At the vdW-DF-cx level, MgRh2O4 [I4_1/amd] shows a calculated maximum bandgap in the neighbourhood of the Fermi energy of 1.080 eV and a calculated gap between the highest occupied and lowest unoccupied levels of 1.080 eV.
In experiments on Mo2S3Se (alloy, P63/mmc), the optical gap is 1.79 eV (1 layer, photoluminescence). According to hybrid DFT (HSE06), Te at the Se position in Mo2S3Se [Pmm2] (1/4 substitution) has a calculated maximum bandgap in the neighbourhood of the Fermi energy of 1.233 eV and a calculated gap between the highest occupied and lowest unoccupied levels of 1.233 eV.
At the DFT (r2SCAN) level, a neutral Sc-on-Y antisite defect (7-fold site) in Sc4Y2O9 [R3] (simulation box of 60 atoms) shows a calculated maximum bandgap in the neighbourhood of the Fermi energy of 4.116 eV and a calculated gap between the highest occupied and lowest unoccupied levels of 4.116 eV.
At the hybrid DFT (HSE06) level, C substituting for N (site 1 of 5) in Sc5Al3N8 [P-6m2] (12.5% C) (remark: doubtful) shows a calculated maximum bandgap in the neighbourhood of the Fermi energy of 0.935 eV.
At the hybrid DFT (HSE06) level, a neutral vacant Lu site (site 1 of 2) in Lu2TaNbO8 [P2] (simulation box of 24 atoms) shows a calculated maximum bandgap in the neighbourhood of the Fermi energy of 2.564 eV, a calculated gap between the highest occupied and lowest unoccupied levels of 1.632 eV, a M_tot per cell of 3 μB and a largest local spin magnetic moment μ_spin of 0.548 μB.
According to HSE06@PBE, antifluorite potassium selenide has a calculated maximum bandgap in the neighbourhood of the Fermi energy of 3.168 eV and a calculated gap between the highest occupied and lowest unoccupied levels of 3.168 eV.
At the HSE06@PBE level, GeSi2O6 [C2] shows a calculated maximum bandgap in the neighbourhood of the Fermi energy of 6.491 eV and a calculated gap between the highest occupied and lowest unoccupied levels of 6.491 eV.
Experiment gives undoped GaN (wurtzite, P63mc) a band gap of 3.42 eV. At the LDA (VWN) level, Zn substituting for Ga in wurtzite GaN [P63mc] (25% Zn) shows a calculated maximum bandgap in the neighbourhood of the Fermi energy of 1.282 eV and a calculated gap between the highest occupied and lowest unoccupied levels of 0.000 eV.
At the DFT (PBEsol) level, a neutral Y-on-Tl antisite defect in TlYS2 [R-3m] (simulation box of 28 atoms) shows a calculated maximum bandgap in the neighbourhood of the Fermi energy of 1.257 eV and a calculated gap between the highest occupied and lowest unoccupied levels of 0.000 eV.
At the hybrid DFT (HSE06) level, HfZrS4 [P-3m1] shows a calculated maximum bandgap in the neighbourhood of the Fermi energy of 1.476 eV and a calculated gap between the highest occupied and lowest unoccupied levels of 1.476 eV.
Experiment gives GaS (3-layer polytype, R-3m) a band gap of 2.55 eV (film, room-temperature photoluminescence). At the PBE+D3(BJ) level, neutral F at an interstitial site in gallium(II) sulfide [R-3m] (64-atom supercell at +2.4% (0001) epitaxial strain) shows a calculated maximum bandgap in the neighbourhood of the Fermi energy of 0.787 eV and a calculated gap between the highest occupied and lowest unoccupied levels of 0.000 eV.
At the DFT (PBEsol) level, Al at the Ge position (site 2 of 2) in GeSi2N4 [Pm] (1/4 substitution) (remark: doubtful: the moment doesn't fit the electron count, so bands are partly filled on this k-mesh) shows a calculated maximum bandgap in the neighbourhood of the Fermi energy of 3.719 eV and a calculated gap between the highest occupied and lowest unoccupied levels of 0.000 eV.
When undoped NaNO2 (Imm2) is measured, the optical gap is 3.14 eV (293.15 K, optical absorption edge). According to HSE06@PBE, C substituting for N in NaNO2 [Imm2] (25% C) has a calculated maximum bandgap in the neighbourhood of the Fermi energy of 2.593 eV, a calculated gap between the highest occupied and lowest unoccupied levels of 2.593 eV, a M_tot per cell of 1 μB and a largest local spin magnetic moment μ_spin of 0.181 μB.
According to HSE03, V substituting for Ti in Mg3Ti2O7 [Cmc21] (12.5% V) (remark: doubtful) has a calculated maximum bandgap in the neighbourhood of the Fermi energy of 2.676 eV.
At the SCAN level, a neutral vacant Se site in SrSe2 [I4/mcm] (simulation box of 24 atoms) shows a calculated maximum bandgap in the neighbourhood of the Fermi energy of 0.809 eV and a calculated gap between the highest occupied and lowest unoccupied levels of 0.809 eV.
According to DFT (PBEsol), a neutral As vacancy in CuPt-ordered In2PAs [R3m] (28-atom cell) has a calculated maximum bandgap in the neighbourhood of the Fermi energy of 0.839 eV and a calculated gap between the highest occupied and lowest unoccupied levels of 0.000 eV.
According to HSE06@PBE, sodium lutetium sulfide [R-3m] has a calculated maximum bandgap in the neighbourhood of the Fermi energy of 3.352 eV and a calculated gap between the highest occupied and lowest unoccupied levels of 3.352 eV.
When CuBiSCl2 (Cmcm) is measured, the optical gap is 1.25 eV (at an unstated temperature, by diffuse reflectance, on a polycrystalline sample). At the PBE+D3(BJ) level, a neutral Bi-on-S antisite defect in CuBiSCl2 [Cmcm] (simulation box of 30 atoms) shows a calculated maximum bandgap in the neighbourhood of the Fermi energy of 0.389 eV and a calculated gap between the highest occupied and lowest unoccupied levels of 0.000 eV.
At the DFT (PBEsol) level, Sb at the Sn position in SnSi11 [P-4m2] (1/4 substitution) shows a calculated maximum bandgap in the neighbourhood of the Fermi energy of 0.242 eV and a calculated gap between the highest occupied and lowest unoccupied levels of 0.000 eV.
At the vdW-DF-C09 level, Mg3Zn2CdO6 [P31m] shows a calculated maximum bandgap in the neighbourhood of the Fermi energy of 1.390 eV and a calculated gap between the highest occupied and lowest unoccupied levels of 1.390 eV.
According to HSE06@PBE, Al at the Ga position (next to 3 As and 1 P) in In2Ga4PAs5 [Pmm2] (1/8 substitution) has a calculated maximum bandgap in the neighbourhood of the Fermi energy of 1.117 eV and a calculated gap between the highest occupied and lowest unoccupied levels of 1.117 eV.
At the DFT (PBEsol) level, Cd substituting for Mg (site 2 of 2) in Mg4ZnO5 [R-3m] (1 in 16) shows a calculated maximum bandgap in the neighbourhood of the Fermi energy of 2.576 eV and a calculated gap between the highest occupied and lowest unoccupied levels of 2.576 eV.
At the PBE0@PBE level, S at the Cl position (site 2 of 2) in Mg4AsCl5 [P31m] (1/15 substitution) shows a calculated maximum bandgap in the neighbourhood of the Fermi energy of 2.977 eV, a calculated gap between the highest occupied and lowest unoccupied levels of 1.036 eV, a M_tot per cell of 1 μB and a largest local spin magnetic moment μ_spin of 0.190 μB.
At the rev-vdW-DF2 level, Rh substituting for Ni in TiNiSi [F-43m] (1 in 8) shows a calculated maximum bandgap in the neighbourhood of the Fermi energy of 0.546 eV and a calculated gap between the highest occupied and lowest unoccupied levels of 0.000 eV.
At the DFT (PBEsol) level, a neutral Br vacancy (site 1 of 2) in CsBrF4 [Immm] (24-atom cell) (remark: doubtful: the moment doesn't fit the electron count, so bands are partly filled on this k-mesh) shows a calculated maximum bandgap in the neighbourhood of the Fermi energy of 2.203 eV and a calculated gap between the highest occupied and lowest unoccupied levels of 0.000 eV.
According to TPSS, a neutral vacant Na site in sodium bifluoride [I4/mcm] (simulation box of 32 atoms) has a calculated maximum bandgap in the neighbourhood of the Fermi energy of 7.808 eV and a calculated gap between the highest occupied and lowest unoccupied levels of 0.000 eV.
At the AM05 level, a neutral vacant Cl site (site 2 of 2) in Na3Li3Cl4I2 [P2/m] (simulation box of 24 atoms) shows a calculated maximum bandgap in the neighbourhood of the Fermi energy of 1.508 eV and a calculated gap between the highest occupied and lowest unoccupied levels of 0.310 eV.
According to PBE0@PBE, a neutral Mg-on-Zn antisite defect in MgZnSe2 [R-3m] (simulation box of 28 atoms) has a calculated maximum bandgap in the neighbourhood of the Fermi energy of 2.035 eV and a calculated gap between the highest occupied and lowest unoccupied levels of 2.035 eV.
According to HSEsol, an isolated sheet of YInSSe2 has a calculated maximum bandgap in the neighbourhood of the Fermi energy of 2.396 eV and a calculated gap between the highest occupied and lowest unoccupied levels of 2.396 eV.
According to HSE06@PBE, a neutral Ga-on-In antisite defect (site 1 of 4) in In5Ga3N8 [P-4] (simulation box of 32 atoms) has a calculated maximum bandgap in the neighbourhood of the Fermi energy of 1.028 eV and a calculated gap between the highest occupied and lowest unoccupied levels of 1.028 eV.
At the HSE06@PBE level, a neutral vacant Pb site (site 5 of 5) in Pb5CdS5Te [P1] (simulation box of 24 atoms) shows a calculated maximum bandgap in the neighbourhood of the Fermi energy of 1.396 eV and a calculated gap between the highest occupied and lowest unoccupied levels of 1.396 eV.
According to hybrid DFT (HSE06), a neutral Zn-on-Sn antisite defect (site 2 of 2) in MgZnSn2O6 [R3] (simulation box of 40 atoms) has a calculated maximum bandgap in the neighbourhood of the Fermi energy of 2.655 eV, a calculated gap between the highest occupied and lowest unoccupied levels of 0.614 eV, a M_tot per cell of 2 μB and a largest local spin magnetic moment μ_spin of 0.258 μB.